RuNiAl2 (Pmn2_1) / DFT (PBE) / volume 14.0 Å³/atom
pyrochlore ytterbium dititanate, +4.5% (001) biaxial strain, out-of-plane dimension fixed / DFT (PBEsol) / mean nearest-neighbor separation 2.052 Å / shortest bond length from Ti to its first coordination sphere 1.984 Å / longest Ti–neighbour distance in the first coordination sphere 2.007 Å
bismuth monotelluride (F-43m) / PET-OMat-S (machine-learned potential) (remark: doubtful: it includes the strain energy of another functional's geometry) / energy difference ΔE with respect to the P-3m1 phase 372.7 meV atom⁻¹
rubidium auride (Pm-3m) / PBE0 / calculated direct band gap 2.410 eV
SrMgSeTe (R3m) / revPBE+D3(BJ) / harmonic mean of the directional hole effective masses 0.432 m0 / arithmetic mean of the Voigt and Reuss shear moduli 28.91 GPa / polycrystalline Young's modulus (Hill) 72.37 GPa / elastic stiffness coefficient c11 84.07 GPa / elastic stiffness coefficient c12 29.99 GPa
Li2TaSbO6 (R3) / DFT-LDA / harmonic mean of the directional hole effective masses 1.892 m0 / arithmetic mean of the Voigt and Reuss shear moduli 107.9 GPa / polycrystalline Young's modulus (Hill) 261.1 GPa / elastic stiffness coefficient c11 271.4 GPa / elastic stiffness coefficient c12 54.22 GPa
distorted 1T-niobium(IV) telluride, +1.6% (001) biaxial strain, out-of-plane dimension fixed / optB86b-vdW / N(E) within ~0.2 eV of E_F 0.437 states/eV per atom
TiFe3B4 (Pm) / MACE-MPA-0 (machine-learned potential) / lowest optical phonon frequency at Γ (imaginary shown as negative) 142.3 cm⁻¹
Hf2ZrTiO8 (Pmm2) / r2SCANh / calculated direct band gap 4.845 eV
Co4NiSi10 (Immm), under 2 GPa / r2SCAN meta-GGA / volume 12.4 Å³/atom
L12 scandium trialuminide, cell parameters taken from ScGa3 / DFT-LDA / N(E) within ~0.2 eV of E_F 0.290 states/eV per atom
HfTaSe4, nanosheet / DFT-LDA / electron work function 5.15 eV
LiBi (P4/mmm), under 4 GPa / r2SCAN meta-GGA (remark: doubtful) / N(E) within ~0.2 eV of E_F 0.283 states/eV per atom
Y2GeSiO7 (C2/m), C2/m-ordered, unlike-pair fraction 100% / SevenNet-l3i5+D3(BJ) (machine-learned potential) / volume 13.7 Å³/atom
ferric antimonate (F222), +0.8% (100) biaxial strain / DFT (PBE) / total magnetic moment per atom 0.00 μ_B/atom
Ag2Cu3Al3 (C2/m), under 2 GPa / r2SCAN meta-GGA / volume 14.0 Å³/atom
MgHgZnO3 (P3m1) / MACE-MPA-0 (machine-learned potential) (remark: without LO-TO splitting) / ω_max(Γ) 554 cm⁻¹
Sn2GeSi (Pm), -1% axial strain in the [001] direction / DFT (PBEsol) / strain energy 0.925 meV atom⁻¹ / uniaxial stress σ (positive in tension) -1.066 GPa
MnCoW2O8 (P2), -0.75% axial strain in the [001] direction / DFT (PBEsol) / largest local magnetic moment (spin contribution) 4.109 μ_B / strain energy 0.446 meV atom⁻¹ / uniaxial stress σ (positive in tension) -1.554 GPa
ScGa3O6 (Cm), +3% (001) biaxial strain, out-of-plane dimension fixed / TPSS / calculated band gap 2.61 eV
Mn4PbO8 (C2/m) / r2SCAN meta-GGA / largest local magnetic moment (spin contribution) 4.170 μ_B
NiCu2Al3 (P4/mmm) / PET-OMat-S (machine-learned potential) / volume 12.8 Å³/atom
δ-titanium(III) nitride / DFT (PBEsol) / elastic stiffness coefficient c44 168.0 GPa / Poisson's ratio (Hill) 0.231 / longitudinal sound velocity v_l (polycrystalline) 10.16 km/s / S-wave velocity of the polycrystalline material 6.014 km/s / θ_D^el 942.1 K [experiment: C44 163 GPa (cubic), Poisson's ratio 0.22, longitudinal speed of sound 9.4 km/s (Brillouin scattering), transverse speed of sound 5.72 km/s (Brillouin scattering), Debye temperature 636 K (B1, calorimetric, computed per mole of metal atoms, not per mole of all atoms, low-temperature specific heat)]
BaZnNF (P4/nmm) / SevenNet-0 (machine-learned potential) / bulk modulus K 63 GPa